First-principles data

- LuSc2InN (P4/mmm): LDA density of states within about 0.2 eV of the Fermi level 0.453 states/eV per atom
- Cu₂GaAlTe₄ (I4̄, #82): MS-B86bl formation energy -0.31 eV/atom
- wurtzite CdTe (P63mc), +2% biaxial strain in the (11-20) plane: HSE06 (remark: without LO-TO splitting) highest zone-center phonon 133 cm-1 [measured: unstrained CdTe (F-43m): highest zone-centre phonon 141 cm⁻¹ (Raman scattering)]
- Mg2CdZnSe4 (Cm): MACE-MPA-0 (machine-learned potential) transverse speed of sound in a polycrystal 2.064 km/s, elastic Debye temperature 229.4 K
- ScRuNiGa (F4̄3m, #216): GAM (remark: without LO-TO splitting) highest zone-center phonon 277 cm-1
- LiCd₂AlO₄ (I4̄2m, #121): MACE-MPA-0 (machine-learned potential) lowest optical phonon at the zone centre (negative if imaginary) 106.5 cm⁻¹
- Pb₃ZnSn₂Te₆ (Amm2, #38): PET-OMAD-S (machine-learned potential) volume 31.1 Å³/atom
- TaZrMn₄ (F4̄3m, #216): PBEsol (remark: without LO-TO splitting) highest zone-center phonon 344 cm-1
- Tl₂TeSeO₆F₂ (Pm, #6): r2SCAN+D3(BJ) electron effective mass 0.62 m_e
- SrZrSi₂O₇ (C2, #5), under biaxial strain of -1% in the (001) plane: HSE06+BSE binding energy of the lowest direct exciton 1.500 eV, energy of the lowest bright exciton 5.384 eV, refractive index at 589 nm with excitons 1.892
- Lu₂ZnTiO₆ (R3̄, #148), using the La₂ZnTiO₆ cell parameters: r2SCAN+D3(BJ)-ATM static dielectric constant 41.1
- KLaS₂ (R3̄m, #166), uniaxial strain ε = -1.5% along [11̄00]: r2SCAN volume 29.0 Å³/atom [measured: unstrained KLaS2 (R-3m): volume 28.79 Å³/atom (300 K, diffraction)]
- AlGaSe₅ (I4̄, #82): HSE06 formation energy -0.54 eV/atom
- MgPb₂SnS₄ (P2/m, #10), +2.4% [100] uniaxial strain, lateral dimensions fixed: PET-OMat-S (machine-learned potential) (remark: without LO-TO splitting) highest zone-center phonon 236 cm-1
- GaB2P2Sb (P3m1): r2SCAN volume 16.7 Å³/atom
- Li₂ZrI₆ (R3̄, #148): rVV10 electron effective mass 1.58 m_e
- Ta₆Te₃S (Amm2, #38), uniaxial strain ε = -3% along [010]: HISS+SOC density of states within about 0.2 eV of the Fermi level 0.425 states/eV per atom
- LaScP2 (P4/mmm), on the lattice of LaYP2: PBEsol mean distance to the nearest neighbour 2.896 Å, mean distance from the Sc site to its 6 nearest neighbours 2.901 Å
- Hf₂CSb (R3̄m, #166): MS1 density of states within about 0.2 eV of the Fermi level 0.516 states/eV per atom, mean Fermi velocity 5.745 10⁵ m/s
- Cu₈Ga (I4/mmm, #139): vdW-DF-cx density of states within about 0.2 eV of the Fermi level 0.296 states/eV per atom
- PdAu₂Zn₂ (R3̄m, #166), at 3 GPa: r2SCAN (remark: without LO-TO splitting) highest zone-center phonon 187 cm-1
- MgSc₂C (R3̄m, #166): MACE-MPA-0 (machine-learned potential) formation energy -0.40 eV/atom
- TiNb3C2P2 (P3m1): MACE-MPA-0 (machine-learned potential) elastic constant C44 164.8 GPa, Poisson's ratio (Hill average) 0.263, longitudinal speed of sound in a polycrystal 7.953 km/s, transverse speed of sound in a polycrystal 4.509 km/s, elastic Debye temperature 628.3 K
- PtNO2F6 (Cmmm), at 4.5 GPa: HSE06+D3(BJ) (remark: doubtful) theoretical band gap 1.36 eV